{"formula": "Al1 B1 N2", "sg": "#115", "case": "Al-site Pb, 1/8 substitution", "xc": "LDA", "net spin magnetization integrated over the cell [μB]": 0.995, "maximum spin magnetic moment on a single atom [μB]": 0.129}
{"formula": "Al1 Cd1 In1 O4", "sg": "#160", "case": "(11-20) surface, d_slab = 8.4 Å", "xc": "WC", "ionization energy [eV]": 5.8}
{"formula": "As1 Ga1 In1 Sb1", "sg": "#156", "xc": "PBEsol", "length of lattice vector a [Å]": 4.298, "lattice constant c [Å]": 7.087, "mass density [g cm⁻³]": 5.582, "mean nearest-neighbor separation [Å]": 2.552, "separation of the closest pair of atoms [Å]": 2.464}
{"formula": "barium zirconate", "sg": "#123", "case": "neutral O monovacancy (site 2 of 2), 30-atom simulation cell, +1.5% equibiaxial strain parallel to (001)", "measured": "undoped BaZrO3 (Pm-3m): band gap = 4.93 eV (powder, diffuse reflectance)", "xc": "HSE06", "calculated largest eigenvalue gap in the neighborhood of the Fermi level [eV]": 3.415, "calculated occupied-unoccupied gap [eV]": 0.891}
{"formula": "Ni1 Pt1 Si2", "sg": "#99", "case": "(110) surface, d_slab = 4.6 Å", "xc": "LDA", "γ_surf [J m-2]": 1.0}
{"formula": "Al1 In1 N2", "sg": "#26", "case": "(010) surface, d_slab = 17.3 Å", "xc": "r²SCAN", "remark": "doubtful: it includes the strain energy of another functional's geometry", "γ_surf [J m-2]": 1.7}
{"formula": "In3Ga2P3As2", "sg": "Cm", "case": "(010) surface, 6.2 Å film", "xc": "PBE", "mean nearest-neighbor separation [Å]": 2.463, "film thickness t from the outermost nuclear positions [Å]": 4.840, "separation of the closest pair of atoms [Å]": 2.347}
{"formula": "LiBSe2", "sg": "P3m1", "case": "(11-20) surface, 3.5 Å film", "xc": "LDA", "ionization energy [eV]": 5.8}
{"formula": "ZrTiO4", "sg": "I-4m2", "case": "(100) surface, 5.9 Å film", "measured": "bulk ZrTiO4 (alloy, Pbcn): band gap = 3.65 eV (diffuse reflectance at room temperature)", "xc": "PBE", "calculated minimum direct energy gap [eV]": 2.824}
{"formula": "Cd1 Se2 Zn1", "sg": "#160", "case": "(11-20) surface, d_slab = 8.1 Å", "xc": "LDA", "mean nearest-neighbor separation [Å]": 2.427, "film thickness t from the outermost nuclear positions [Å]": 6.882, "separation of the closest pair of atoms [Å]": 2.360}
{"formula": "hafnium oxide", "sg": "#137", "case": "(100) surface, d_slab = 3.6 Å", "measured": "bulk HfO2 (monoclinic, P21/c): smallest direct gap = 5.61 eV (powder, 300 K, diffuse reflectance)", "xc": "LDA", "calculated minimum direct energy gap [eV]": 3.889}
{"formula": "Cu2 Ge1 Si1 Sr2", "sg": "#25", "case": "neutral interstitial Si, simulation box of 24 atoms", "xc": "revPBE+D3(BJ)", "N(E) within ~0.4 eV of EF [states/eV per atom]": 0.449}
{"formula": "C", "sg": "Fmmm", "case": "sheet, 3 layers", "measured": "C (graphene, P63/mmc): work function = 4.6 eV (monolayer)", "xc": "LDA", "vacuum work function [eV]": 4.5}
{"formula": "BaAl4", "sg": "I4/mmm", "case": "Zn substituting for Al (5-fold site), 1 in 20", "xc": "r²SCAN", "length of lattice vector a [Å]": 4.530, "lattice constant c [Å]": 11.38, "avg. dopant–NN distance (5 neighbors) [Å]": 2.650, "per-atom volume change ΔV/V0 [%]": -0.832}
{"formula": "lanthanum oxytelluride", "sg": "#139", "case": "(101) surface, d_slab = 3.9 Å", "xc": "PBE", "calculated VBM–CBM gap [eV]": 2.0}
{"formula": "monoclinic Nb6C5", "case": "(110) surface, d_slab = 13.5 Å", "xc": "PBEsol", "N(E) within ~0.2 eV of EF [states/eV per atom]": 0.433}
{"formula": "C1 N1 Zr2", "sg": "#123", "case": "N-site S, 1/8 substitution", "xc": "r2SCAN+SOC", "N(E) within ~0.4 eV of EF [states/eV per atom]": 0.241}
{"formula": "Mo1 S4 Ta1", "sg": "#187", "case": "biaxially strained by -1.2% in the (0001) plane", "xc": "PBE+D3(BJ)", "length of lattice vector a [Å]": 3.188, "lattice constant c [Å]": 12.05}
{"formula": "CuAu-ordered InGaSb2", "xc": "PBEsol", "remark": "doubtful: it includes the strain energy of another functional's geometry", "mixing energy relative to InSb and GaSb in the F-43m structure [meV atom⁻¹]": 15.24}
{"formula": "As1 Ga2 N1", "sg": "#160", "case": "(11-20) surface, d_slab = 5.4 Å", "xc": "r²SCAN", "E_vac − E_CBM [eV]": 4.6}
{"formula": "Cd2 Mg1 O5 Zn2", "sg": "#160", "case": "Cd-site Sn (site 1 of 2), 1/6 substitution", "xc": "PBE", "length of lattice vector a [Å]": 3.379, "lattice constant c [Å]": 42.96, "avg. dopant–NN distance (4 neighbors) [Å]": 2.156, "per-atom volume change ΔV/V0 [%]": 0.516}
{"formula": "Cl4 Mn1 Zn1", "sg": "#12", "case": "freestanding sheet, 1 ML", "xc": "B3LYP", "ionization energy [eV]": 8.0}
{"formula": "Ca4 In2 N1", "sg": "#141", "case": "neutral N monovacancy, simulation box of 28 atoms", "xc": "LDA", "N(E) within ~0.4 eV of EF [states/eV per atom]": 0.358}
{"formula": "Cd3 Sc1", "case": "(0001)-cut slab, ~7 Å thick, outermost Cd replaced by Zn", "xc": "PBEsol", "remark": "doubtful", "N(E) within ~0.2 eV of EF [states/eV per atom]": 0.688}
{"formula": "stage-1 LiC6", "case": "neutral O interstitial defect, Li-rich limit, 42-atom supercell", "xc": "SevenNet-0 (machine-learned potential)", "energy of formation [eV]": 0.3}
{"formula": "MnP-type nickel monosilicide", "sg": "#62", "measured": "formation enthalpy = -20.5 kcal/mol (298 K, listed as formation energy)", "xc": "RPBE", "formation energy from the elements [eV/atom]": -0.4}
{"formula": "hexagonal cadmium telluride", "case": "neutral Cd-on-Te antisite defect, Te-rich limit, 36-atom supercell", "xc": "SevenNet-l3i5+D3(BJ) (machine-learned potential)", "energy of formation [eV]": 2.8}
{"formula": "As6 In7 P1", "sg": "#146", "case": "In-site Zn (site 1 of 3), 1/14 substitution", "xc": "SevenNet-0 (machine-learned potential)", "substitution energy E_sub [eV]": -0.1}
{"formula": "Al1 Ga5 N6", "sg": "#8", "case": "neutral Cu interstitial defect, simulation box of 36 atoms", "xc": "PBE", "maximum host-atom displacement [Å]": 0.146}
{"formula": "scheelite-type zirconium silicate", "measured": "ZrSiO4 (phase not stated): band gap = 6.5 eV", "xc": "HSE06@PBE", "calculated VBM–CBM gap [eV]": 6.3}
{"formula": "Al1 Bi2 O6 Sc1", "sg": "#148", "case": "Bi-site Pb, 1/8 substitution", "xc": "mBJ", "net spin magnetization integrated over the cell [μB]": 1, "maximum spin magnetic moment on a single atom [μB]": 0.211}
{"formula": "Al5 Ga1 N6", "sg": "#157", "case": "neutral N monovacancy (site 3 of 3), relative to the pure elements, supercell of 36 atoms", "xc": "LDA", "remark": "doubtful: it includes the strain energy of another functional's geometry", "energy of formation [eV]": 6.1}